DFT results

| compound | symmetry | system | method | remark | result | experiment |
|---|---|---|---|---|---|---|
| Y6O | P-31m | - | r²SCAN | - | theoretical density 4.674 g cm⁻³; mean nearest-neighbor separation 2.448 angstrom; unit-cell parameter a 6.292 angstrom; lattice constant c 5.693 angstrom; mean first-shell distance ⟨R⟩ for the Y site 2.448 angstrom | - |
| Hf4Si3Ge | Pm | - | r²SCAN | - | atomic volume 17.2 A^3/atom | - |
| Ti4NiAg | P4/mmm | fixed Ti4NiCu cell | PBEsol | - | calculated band gap 0.00 eV | - |
| GaSiO3 | P-31m | - | r²SCAN | - | lowest zone-centre optic mode frequency (negative when imaginary) 190.2 1/cm; orientationally averaged electronic relative permittivity ε_r,∞ 3.303; directionally averaged long-wavelength refractive index 1.817; birefringence (n_e − n_o) 0.068 | - |
| V2Rh3 | Immm | under 16 GPa pressure | PBEsol | - | atomic volume 12.6 A^3/atom | - |
| BaMgAu2Zn | I-4m2 | - | PBEsol | without LO-TO splitting | highest optical phonon frequency at Γ 239 1/cm | - |
| InSc3SeTe5 | R3m | - | HSE06+D3(BJ) | - | calculated minimum direct band gap 1.718 eV | - |
| Cd3Zn2S5 | R3m | - | PBEsol | - | enthalpy of formation -0.69 eV per atom | - |
| Mg3Nd | Fm-3m | - | SOGGA | - | atomic volume 24.9 A^3/atom | volume = 25.23 Å³/atom (diffraction) |
| Cu2Ga2Te3S | C2 | - | HSE06 | - | theoretical density 5.604 g cm⁻³; mean nearest-neighbor separation 2.434 angstrom; unit-cell parameter a 12.95 angstrom; length of lattice vector b 5.910 angstrom; lattice constant c 5.876 angstrom; ∠(a, c) of the conventional cell 116.1 degrees | - |
| ScInAl2N4 | R3m | +1.5% biaxial strain in the (0001) plane | LDA | - | atomic volume 10.1 A^3/atom | - |
| zinc-blende CdTe | F-43m | +2% biaxial strain in the (110) plane, other dimensions held | r²SCAN | - | mean nearest-neighbor separation 2.872 angstrom; shortest center-to-vertex distance in the Te coordination polyhedron 2.872 angstrom; longest center-to-vertex distance in the Te coordination polyhedron 2.883 angstrom | - |
| V2Al | I4/mmm | - | r²SCAN+D3(BJ) | - | bulk resistivity × MFP, basal plane 7.604 10⁻¹⁶ Ω m²; ρλ figure of merit for c-axis transport 42.03 10⁻¹⁶ Ω m² | - |
| Zn4S2SeTe | P3m1 | - | BEEF-vdW | - | atomic volume 23.7 A^3/atom | - |
| Nb2MoIr | Fm-3m | - | PET-OMAD-S (machine-learned potential) | - | G_Hill 72.33 GPa; Young's modulus (Voigt–Reuss–Hill average) 196.7 GPa; C11 310.6 GPa; C12 194.8 GPa; C44 83.91 GPa; polycrystalline Poisson's ratio ν (Hill average) 0.360 | - |
| HfZrO | P3m1 | +1.2% [0001]/[1-100] shear strain | WC | - | N(E) within ~0.2 eV of E_F 0.281 states/eV per atom; Fermi-surface average of v_F 5.469 10⁵ m/s | - |